According to MS1, hexagonal Ag1 Cu6 Ge1 (space group #187) has a mean atomic volume of 12.4 A^3/atom.
At the PBEsol level, D019 Ti₃In (+0.5% [11̄00] uniaxial strain) shows a mean atomic volume of 17.4 A^3/atom.
According to PBEsol, tetragonal Fe1 Mn1 Ni1 Pt3 (space group #99) (remark: not the ground state) has a mean atomic volume of 13.4 A^3/atom.
According to HSE06, orthorhombic Ag3 As1 S4 (space group #31) has a mean atomic volume of 23.0 A^3/atom. Experimentally, it has a volume of 22.33 Å³/atom (diffraction).
According to r2SCAN+D4+SOC, monoclinic C₁₂H₈AuN₅O₃ (space group #5) (under biaxial strain of -1.5% in the (001) plane) has a mean atomic volume of 11.1 A^3/atom.
According to r2SCAN+D3(BJ), monoclinic Lu1 S2 (space group #12) has a mean atomic volume of 21.3 A^3/atom.
At the HSE06 level, CsCl-type LaSb (space group Pm-3m) shows a mean atomic volume of 30.9 A^3/atom. Measurements on LaSb (Fm-3m) find a volume of 33.93 Å³/atom (diffraction).
At the rVV10 level, monoclinic C₆H₄Br₂O₂Se (space group #7) (at 1 gigapascals) shows a mean atomic volume of 12.8 A^3/atom. Experimentally, C6H4Br2O2Se (Pc) at ambient pressure has a volume of 13.96 Å³/atom (120 K, diffraction).
At the MACE-MPA-0 (machine-learned potential) level, CoPt2Al5 (space group I4/mmm) shows a mean atomic volume of 14.3 A^3/atom.
According to r2SCAN-L, tetragonal Al3 Ru2 (space group #139) (+1.5% [100] uniaxial strain) has a mean atomic volume of 13.7 A^3/atom.
At the SOGGA level, rhombohedral Bi1 Mn2 Sb1 (space group #166) shows a mean atomic volume of 21.2 A^3/atom.
At the r2SCAN level, tetragonal Ge1 Mn2 Sn1 (space group #107) (under biaxial strain of +1% in the (001) plane) shows a mean atomic volume of 15.1 A^3/atom.
At the PET-OMAD-S (machine-learned potential) level, trigonal Al3 Rh2 (space group #164) shows a mean atomic volume of 15.1 A^3/atom.
According to r2SCAN, Rb2CdPbTe4 (space group P4/nbm) has a mean atomic volume of 37.7 A^3/atom.
According to HSE06+D3(BJ), 1T-TiTe₂ has a mean atomic volume of 24.4 A^3/atom. Measurements on it find a volume of 26.76 Å³/atom (diffraction).
According to r2SCAN, monoclinic Ge1 Rh2 Si1 Sr1 (space group #8) has a mean atomic volume of 18.6 A^3/atom.
At the HSE06 level, tetragonal Al3 Co2 Ni3 (space group #123) shows a mean atomic volume of 11.2 A^3/atom.
According to r2SCAN, tetragonal Ga2 Hf3 (space group #127) (under biaxial strain of +3% in the (001) plane) has a mean atomic volume of 19.3 A^3/atom.
At the r2SCAN+rVV10 level, ScNiZnAl (space group F-43m) shows a mean atomic volume of 14.5 A^3/atom.
According to HSE06, orthorhombic As1 P1 Sn1 Zn1 (space group #24) (+3.6% [100] uniaxial strain) has a mean atomic volume of 24.3 A^3/atom.
At the MACE-MPA-0 (machine-learned potential) level, rhombohedral Co1 Ni2 Sn4 (space group #166) shows a mean atomic volume of 18.8 A^3/atom.
According to PET-OMat-S (machine-learned potential), HfOS (space group P213) (-1.5% uniaxial strain along [001]) has a mean atomic volume of 15.3 A^3/atom.
According to MACE-MPA-0 (machine-learned potential), orthorhombic Al2 Dy1 Ir1 (space group #63) (remark: not the ground state) has a mean atomic volume of 19.1 A^3/atom.
At the r2SCAN level, Pd5Bi (space group Cmme) shows a mean atomic volume of 16.4 A^3/atom.
At the SevenNet-0 (machine-learned potential) level, orthorhombic Au1 Cu2 Ge1 Te4 (space group #42) shows a mean atomic volume of 28.2 A^3/atom.
According to r2SCAN, Bi3MnFeSb3O14 (space group R-3m) (remark: not the ground state) has a mean atomic volume of 13.0 A^3/atom.
According to MACE-MPA-0 (machine-learned potential), dolomite-type MgCdC₂O₆ (space group #148) (-4.5% [112̄0] uniaxial strain) has a mean atomic volume of 10.6 A^3/atom. Experiment gives unstrained MgCdC2O6 (R-3) a volume of 10.30 Å³/atom (diffraction).
According to r2SCAN, monoclinic Ba1 Bi1 Cu1 S3 (space group #11) has a mean atomic volume of 25.3 A^3/atom.
At the r2SCAN level, cubic Cu1 Pt1 Sc1 Zn1 (space group #216) shows a mean atomic volume of 15.3 A^3/atom.
According to PBEsol, TeO2 (space group Ima2) has a mean atomic volume of 16.2 A^3/atom. Measurements on TeO2 (P41212) find a volume of 14.66 Å³/atom (diffraction).
According to MACE-MPA-0 (machine-learned potential), trigonal C1 Nb2 (space group #164) (under biaxial strain of +1% in the (112̄0) plane) has a mean atomic volume of 14.2 A^3/atom.
According to PET-OMat-S (machine-learned potential), B2 VRu (at 4 gigapascals) has a mean atomic volume of 13.3 A^3/atom. In experiments on VRu (Pm-3m) at ambient pressure, the volume is 13.37 Å³/atom (diffraction).